## niobium(IV) sulfide in R-3m, #166, under biaxial strain of +2.4% in the (0001) plane
r2SCAN+D3(BJ) results
volume per atom: 20.6 Å3/atom

## cesium trichlorocobaltate(II) in P6<sub>3</sub>/mmc, #194
PBEsol+U results
magnetization M: 0.59 Bohr magnetons per atom

## Na<sub>2</sub>FeC<sub>5</sub>N<sub>6</sub>H<sub>4</sub>O<sub>3</sub> in Pnnm, #58, under biaxial strain of -2% in the (001) plane
DFT-PBEsol results
d<sub>max</sub> from Na to its first coordination shell: 2.502 Å
out-of-plane strain normal to (001): 1.616 %

## brookite TiO2 in Pbca, +0.75% biaxial strain in the (001) plane
DFT (r2SCAN) results
reciprocal of the direction-averaged inverse hole effective mass: 1.533 mₑ
strain-induced change in total energy: 1.087 meV atom⁻¹
avg. in-plane stress (+ = tension): 2.443 GPa
experimental value: unstrained TiO2 (anatase, I41/amd): hole mass 0.8 m_e

## L12 AuCu3 in Pm-3m
optB86b-vdW results
calculated band gap E<sub>g</sub>: 0.00 eV
experimental value: band gap 0 eV (a metal, no gap)

## C<sub>2</sub>Ge<sub>2</sub>Si<sub>3</sub>Sn in Cm, #8, pressurized to 6 GPa
WC results
density of states N(E) averaged over approximately E<sub>F</sub> ± 0.2 eV: 0.221 states/eV per atom

## copper dichloride, freestanding sheet, uniaxially strained in-plane by -1.2%, normal to a shortest lattice vector
DFT-PBEsol results
remark: doubtful: the gap is so narrow that the bands may be crossed or inverted
calculated band gap E<sub>g</sub>: 0.08 eV

## TaNb<sub>2</sub> intermetallic in Cmmm, #65
DFT (r2SCAN) results
unit-cell edge length a: 4.673 Å
lattice parameter b: 14.01 Å
c: 3.306 Å
density: 11.25 g cm⁻³
average nearest-neighbour interatomic distance: 2.848 Å

## Ba<sub>2</sub>Zn<sub>7</sub>Al intermetallic in P-4m2, #115
DFT (r2SCAN) results
enthalpy of formation: -0.21 eV atom⁻¹

## cesium cadmium indium chloride (Cs<sub>4</sub>CdIn<sub>2</sub>Cl<sub>12</sub>) in R-3m, #166
DFT (r2SCAN) results
calculated band gap E<sub>g</sub>: 2.40 eV

## lanthanum orthotantalate in Pbca, #61, under biaxial strain of -2.4% in the (001) plane
hybrid DFT (HSE06) results
unit-cell edge length a: 7.348 Å
lattice parameter b: 7.708 Å
c: 11.45 Å
density: 7.861 g cm⁻³
average nearest-neighbour interatomic distance: 2.025 Å
smallest first-neighbour distance of tantalum: 1.918 Å
experimental value: LaTaO4 (Pbca): a = 7.464, b = 7.829, c = 11.218 Å (diffraction, on the paper's own axes)

## Sr2CaNAs in Imma
DFT (r2SCAN) results
reciprocal of the direction-averaged inverse hole effective mass: 0.307 mₑ

## TaPd intermetallic in P4/nmm, #129
HSEsol results
density of states N(E) averaged over approximately E<sub>F</sub> ± 0.2 eV: 0.355 states/eV per atom
Fermi velocity averaged over the Fermi surface: 6.709 10⁵ m/s

## GeO<sub>8</sub>SiTi<sub>2</sub> in Pmma, #51
SevenNet-0 (machine-learned potential) results
remark: without LO-TO splitting
maximum zone-center phonon frequency (no LO-TO splitting): 830 cm⁻¹

## Ni<sub>2</sub>CuAl<sub>6</sub> intermetallic in Immm, #71
DFT (r2SCAN) results
density: 4.159 g cm⁻³
average nearest-neighbour interatomic distance: 2.440 Å
unit-cell edge length a: 4.003 Å
lattice parameter b: 5.680 Å
c: 12.04 Å
⟨d<sub>NN</sub>⟩ (Ni site, 8-fold coordination): 2.438 Å

## TiMnPtAl intermetallic in F-43m, #216
PET-OMat-S (machine-learned potential) results
speed of sound (longitudinal, polycrystalline): 5.789 km/s
isotropic aggregate V<sub>S</sub>: 3.254 km/s
Debye temperature (elastic): 450.4 K

## UGeSe in I4/mmm, +0.5% uniaxial strain along [001]
mBEEF results
density of states N(E) averaged over approximately E<sub>F</sub> ± 0.2 eV: 1.598 states/eV per atom
spin polarisation near the Fermi level: 87.12 %
maximum site-projected spin moment: 2.136 μB
experimental value: unstrained UGeSe (UGeTe type, I4/mmm): ordered moment 0.3 μB (for U)

## Ti2Fe2RhPtAl2 in P-4m2
DFT (r2SCAN) results
remark: doubtful
magnetization M: 0.12 Bohr magnetons per atom

## AgAu2Sn in Cmc21
hybrid DFT (HSE06) results
calculated band gap E<sub>g</sub>: 0.00 eV

## Ba2IrRhNb2F2 in P-4m2
DFT (r2SCAN) results
enthalpy of formation: -1.33 eV atom⁻¹

## massicot (plumbous oxide), [001] axis strained uniaxially by +0.8%
HSE06+D3 results
calculated lowest direct bandgap: 3.450 eV
strain-induced change in total energy: 0.258 meV atom⁻¹
uniaxial normal stress (compression negative): 0.649 GPa
experimental value: unstrained PbO (P4/nmm): smallest direct gap 2.84 eV (300 K, optical absorption)

## AlHfInMgO<sub>6</sub> in R3, #146
MACE-MPA-0 (machine-learned potential) results
remark: without LO-TO splitting
maximum zone-center phonon frequency (no LO-TO splitting): 672 cm⁻¹

## C<sub>6</sub>H<sub>14</sub>N<sub>4</sub>O<sub>6</sub> in P2<sub>1</sub>/c, #14, under biaxial strain of +4.5% in the (100) plane
HSE06+D3 results
volume per atom: 8.9 Å3/atom
experimental value: unstrained C6H14N4O6 (P21/c): volume 9.32 Å³/atom (200 K, diffraction)

## Ir3Co in I4/mmm, +2% uniaxial strain along [001], other dimensions held
DFT (LDA) results
remark: doubtful
MCA energy (positive for easy-axis anisotropy): -0.101 meV atom⁻¹
E<sub>MCA</sub>/V (easy axis positive): -1.225 MJ/m³
local orbital moment on the most magnetic species: 0.000 μB
strain-induced change in total energy: 9.832 meV atom⁻¹
uniaxial normal stress (compression negative): 11.38 GPa